First-principles data

HSE06 predicts that InGaAl₂P₃Sb (#8) has an energy of formation of -0.5 eV per atom. WC gives YIn₂S₃ (#164) an elastic constant C33 of 93.92 GPa, an elastic constant C44 of 25.89 GPa, a Poisson's ratio (Hill average) of 0.298, a longitudinal speed of sound in a polycrystal of 4.190 km/s, a transverse speed of sound in a polycrystal of 2.249 km/s and an elastic Debye temperature of 259.5 K. HSE06+D3(BJ) predicts that GeBiTe₃ (#148) (+4.5% uniaxial strain along [1-100], other dimensions held) has a calculated band gap of 0.5 eV. WC gives Sc2Co2Al (Immm) a density of states within about 0.2 eV of the Fermi level of 0.805 states/eV per atom. r2SCAN gives AgCu5 (R32) a resistivity from phonons at 300 K (in the basal plane) of 2.885 μΩ cm, a resistivity from phonons at 300 K (along c) of 3.140 μΩ cm, an electron-phonon coupling constant λ of 0.194 and an electrons' mean free path at 300 K of 27.82 nm. SevenNet-0 (machine-learned potential) predicts that InGa₂B₂N₅ (#160) (at 1.5 GPa) (remark: without LO-TO splitting) has a top optical phonon of 1158 cm⁻¹. PBEsol gives MgCdZn2TeSe3 (Cm) (+2.25% shear strain between [010] and [001]) (remark: without LO-TO splitting) a top optical phonon of 292 cm⁻¹. MACE-MPA-0 (machine-learned potential) gives Cu₂ZnGeTe₄ (#121) (-4.5% uniaxial strain along [110]) a lowest optical phonon at the zone centre (negative if imaginary) of 47.80 cm⁻¹. When ZnSe (F-43m) is measured, the electronic permittivity is 5.7 and the refractive index is 2.66 (wavelength given as 500-600 nm). r2SCAN gives wurtzite zinc monoselenide (#186) a mean electronic relative permittivity of 6.307 and a long-wavelength refractive index (mean over directions) of 2.511. HSE06 gives Ba₄Zn₃CdSn₄ (#44) a density of states within about 0.4 eV of the Fermi level of 0.218 states/eV per atom. PBEsol gives CaZn₄Se₅ (#119) a mean electron mass of 0.12 electron masses. mBJ predicts that SrCdO₂ (#166) has a calculated band gap of 3.5 eV. r2SCAN+D3(BJ) gives Li₂NaAuO (#123) a calculated band gap of 1.5 eV. AM05 predicts that cubic tantalum(IV) carbide (-1.5% biaxial strain in the (110) plane) has a lowest optical phonon at the zone centre (negative if imaginary) of 571.9 cm⁻¹. TM predicts that RuTiAl (I4mm) (+6.75% shear strain between [110] and [001]) has a density of states within about 0.2 eV of the Fermi level of 0.885 states/eV per atom, a mean Fermi velocity of 2.005 10⁵ m/s, a spin polarisation near the Fermi level of -4.46 %, a largest spin moment on one atom of 0.413 μB, an energy relative to the unstrained cell of 22.72 meV/atom and a shear stress of 7.216 GPa. PBEsol predicts that Li₂Sc₂Se₃Te (#5) (remark: without LO-TO splitting) has a top optical phonon of 314 cm⁻¹. HISS predicts that Ti₂FeIr₂CuGa₂ (#115) has a calculated band gap of 0.0 eV. rVV10 gives MoTiSe₂Te₂ (#10) (on the lattice of HfTiSe2Te2) a net moment of 0.3 μB per atom. SevenNet-l3i5 (machine-learned potential) gives Cd4Pd2GaAl (P-6m2) a shear modulus (Hill average) of 15.57 GPa, a Young's modulus (Hill average) of 43.94 GPa, an elastic constant C11 of 124.9 GPa, an elastic constant C12 of 94.99 GPa, an elastic constant C13 of 58.04 GPa and an elastic constant C33 of 96.60 GPa. r2SCAN gives ordered Si₀.₅Ge₀.₅ (#146) (at 2.5 GPa) a change in volume of -2.912 %. r2SCAN gives BeZn₂S₃ (#44) a volume of 18 Å³ per atom. MS-B86bl predicts that Pd₇Cd (#225) (+2.4% uniaxial strain along [110]) has a calculated band gap of 0.0 eV. SG4 gives La₂PTe (#166) a density of states within about 0.2 eV of the Fermi level of 0.420 states/eV per atom, a mean Fermi velocity of 5.406 10⁵ m/s, a Drude plasma energy (mean over directions) of 3.594 eV, a Drude plasma energy (in the basal plane) of 3.937 eV, a Drude plasma energy (along c) of 2.784 eV and a resistivity times mean free path, ρλ (mean over directions) of 22.40 10⁻¹⁶ Ω m². r2SCAN+D3(BJ) gives Ga₃Al₂P₃Sb₂ (#44) (-3% biaxial strain in the (001) plane, other dimensions held) a calculated smallest direct gap of 0.424 eV. MVS predicts that CoNiVSi3 (I212121) (remark: doubtful: the gap is so narrow that the bands may be inverted) has a hole mass (harmonic mean over directions) of 0.399 m_e. HSE06 gives CdIn₂SiO₆ (#146) a calculated smallest direct gap of 3.260 eV. PBEsol predicts that CaZn₃S₂Se₂ (#38) has a hole mass (harmonic mean over directions) of 0.424 m_e. r2SCAN+D3(BJ) predicts that ordered AlTe₀.₇₅S₀.₂₅ (#8) has a volume of 29 Å³ per atom. r2SCAN gives InNbS₄ (#13) (remark: doubtful) a mean electron mass of 0.49 electron masses. When unstrained WSe2 (P63/mmc) is measured, the band gap is 1.35 eV (295 K, optical absorption and photoresponse). DD-r2SCANH predicts that 2H-tungsten(IV) selenide (#194) (+3% shear strain between [11-20] and [0001]) has a calculated band gap of 1.5 eV. RS-DDH predicts that Na₃TeO₃F₃ (#146) has a calculated band gap of 7.0 eV. optB86b-vdW predicts that TiNb₃B₄ (#8) (remark: doubtful: it includes the strain energy of another functional's geometry) has an energy of formation of -0.8 eV per atom.